DFT results

compound & symmetry & case & theory & remark & result & lab value \\
\hline
Nd2CuO4 & I4/mmm & uniaxially strained by -1.5% along [001] & DFT-LDA & - & density of states within about 0.2 eV of the Fermi level 2.662 states/eV per atom; spin polarisation near the Fermi level 97.26 %; largest spin moment on one atom 2.696 μB; energy relative to the unstrained cell 2.127 meV/atom; uniaxial stress, positive in tension -3.434 GPa & Nd2CuO4 (I4/mmm): ordered moment 1.3 μB (for Nd, roughly, at 0.4 K, by neutron scattering, on a single crystal) \\
NbRuB & P-62m & - & r²SCAN & - & density of states within about 0.2 eV of the Fermi level 0.614 states/eV per atom & - \\
cubic ZrC & - & - & GGA-PBEsol & - & density of states within about 0.2 eV of the Fermi level 0.154 states/eV per atom; mean Fermi velocity 5.583 10⁵ m/s; Drude plasma energy (mean over directions) 3.207 eV; resistivity times mean free path, ρλ (mean over directions) 30.60 10⁻¹⁶ Ω m² & - \\
Sr2TiRuO6 & P4/mmm & under 3 GPa & GGA-PBEsol & - & density of states within about 0.2 eV of the Fermi level 0.355 states/eV per atom; spin polarisation near the Fermi level 14.79 %; largest spin moment on one atom 0.330 μB & - \\
SrNbO3 & Pm-3m & keeping the SrFeO3 lattice & r²SCAN & doubtful & density of states within about 0.2 eV of the Fermi level 0.194 states/eV per atom & - \\
NbReS2Te2 & P-6m2 & - & rev-vdW-DF2 & - & density of states within about 0.2 eV of the Fermi level 0.560 states/eV per atom & - \\
SiC & R3m & - & BLYP & - & density of states within about 0.2 eV of the Fermi level 0.164 states/eV per atom & - \\
Co2HfSi2 & I4/mmm & (001) biaxial strain, ε = -4.5% & RPBE+SOC & - & density of states within about 0.2 eV of the Fermi level 0.477 states/eV per atom & - \\
CoNiCu & P3m1 & - & GGA-PBEsol & - & density of states within about 0.2 eV of the Fermi level 1.052 states/eV per atom; mean Fermi velocity 3.056 10⁵ m/s; spin polarisation near the Fermi level -66.62 %; largest spin moment on one atom 1.623 μB & - \\
NaAuH2O2 & Pm & - & GGA-PBEsol & - & density of states within about 0.2 eV of the Fermi level 0.112 states/eV per atom & - \\
Pd2NiSi6 & I4/mmm & - & GGA-PBEsol & - & density of states within about 0.2 eV of the Fermi level 0.324 states/eV per atom & - \\
HgGa3 & P63/mmc & - & PW91 & doubtful & density of states within about 0.2 eV of the Fermi level 0.354 states/eV per atom & - \\